Compound & Symmetry & System & measured & Theory & Remark & Result \\
\hline
FeRh$_{3}$Al$_{2}$ & No. 123 & biaxially strained by -2.4% in the (001) plane, cell otherwise fixed & - & rSCAN & - & computed E$_{gap}$ 0.00 eV \\
Zn$_{2}$InSb$_{2}$ & No. 164 & - & - & WC & - & computed E$_{gap}$ 0.00 eV \\
Ta7Cu6 & R-3m & - & - & rSCAN & - & DOS within ~0.4 eV of E$_{F}$ 0.729 states/eV per atom \\
AgNi$_{2}$VS$_{4}$ & No. 111 & (001) in-plane biaxial strain of -1% & - & LDA & doubtful: the smearing may have much effect on the result & DOS within ~0.2 eV of E$_{F}$ 1.182 states/eV per atom; largest local spin magnetic moment μ$_{spin}$ 0.000 Bohr magnetons \\
SnPtSe$_{4}$ & No. 74 & - & - & SG4 & - & atomic volume 24.9 Å^3/atom \\
Y2GeC & P63/mmc & - & - & HSE & - & compression modulus 89 GPa \\
monoclinic carbon tetrabromide & - & - & - & r²SCAN+D3(BJ) & - & minimum first-shell distance around C 1.938 angstrom; maximum distance from C to its first-shell neighbors 1.951 angstrom \\
SrZn2O3 & Immm & - & - & GGA-PBEsol & - & a 3.313 angstrom; b lattice parameter 4.262 angstrom; cell length c 10.43 angstrom; crystallographic density D$_{x}$ 6.008 g/cm³; nearest-neighbor distance averaged over all atoms 2.101 angstrom \\
W$_{4}$TeS$_{7}$ & No. 160 & - & - & rev-vdW-DF2 & - & directional harmonic mean hole mass ⟨1/m$_{h}$*⟩⁻¹ 0.834 m₀ \\
BaHgIn & No. 12 & - & - & r²SCAN & - & crystallographic density D$_{x}$ 7.806 g/cm³; nearest-neighbor distance averaged over all atoms 3.148 angstrom; a 11.94 angstrom; b lattice parameter 5.162 angstrom; cell length c 8.450 angstrom; cell angle beta (conventional cell) 132.3 degrees \\
GaAl2C & P63/mmc & - & - & vdW-DF-C09 & - & enthalpy of formation -0.05 eV atom⁻¹ \\
SrLuFe2O5 & P4/mmm & - & - & GGA-PBEsol & - & shear sound speed (polycrystalline) 3.208 km s⁻¹; Debye temperature from elastic constants 474.1 K \\
Nb$_{5}$Mo & No. 123 & - & - & OFR2 & - & atomic volume 17.2 Å^3/atom \\
SbSe2 & C2/m & +1% biaxial strain in the (001) plane & - & HSE06+D3 & - & a 11.44 angstrom; b lattice parameter 4.063 angstrom; cell length c 7.999 angstrom; crystallographic density D$_{x}$ 5.362 g/cm³; nearest-neighbor distance averaged over all atoms 2.498 angstrom; minimum first-shell distance around Sb 2.566 angstrom \\
ThOI$_{2}$ & No. 160 & - & - & SevenNet-l3i5+D3(BJ) (machine-learned potential) & - & atomic volume 28.3 Å^3/atom \\
Ge$_{5}$SSe$_{3}$Te & No. 160 & pressure: 4 GPa & - & GGA-PBEsol & - & volumetric strain -6.634 % \\
RbGeCl3 & R-3 & - & RbGeCl3 (P21/m): volume = 30.86 Å³/atom (diffraction) & GGA-PBEsol & - & atomic volume 34.9 Å^3/atom \\
TaFe$_{6}$Al & No. 123 & - & - & LAK & - & magnetization M 1.58 μ_B/atom \\
Cd3Zn2Te4Se & Cm & at 3 GPa & - & PET-OMat-S (machine-learned potential) & - & atomic volume 30.0 Å^3/atom \\
InGaTa$_{2}$O$_{8}$ & No. 8 & - & - & r²SCAN & - & computed E$_{gap}$ 4.53 eV \\
LaOsAl$_{4}$ & No. 51 & (010) in-plane biaxial strain of +2.4% & - & HSE & - & computed E$_{gap}$ 0.00 eV \\
NiBiF$_{5}$ & No. 15 & moments alternating up-down-up-down & - & LDA+U & - & largest local spin magnetic moment μ$_{spin}$ 1.701 Bohr magnetons; total energy relative to the ferromagnetically initialised calculation -15.93 meV per Ni atom \\
TlIF$_{6}$ & No. 166 & - & - & r²SCAN & - & effective mass of electrons 1.35 m₀ \\
Li$_{2}$CuBiS$_{4}$ & No. 121 & - & - & r²SCAN & - & enthalpy of formation -0.67 eV atom⁻¹ \\